RbCrS2 [C2/c] (cell parameters taken from RbCrSe2) was studied in r²SCAN, where its maximum local spin moment equals 2.626 Bohr magnetons.
Within HSE, VMoO5 [P4/n] is found to have a maximum local spin moment of 1.015 Bohr magnetons. As measured, VMoO5 (P4/n) has an ordered moment of 0.41 μB (for V, 2 K, neutron powder diffraction).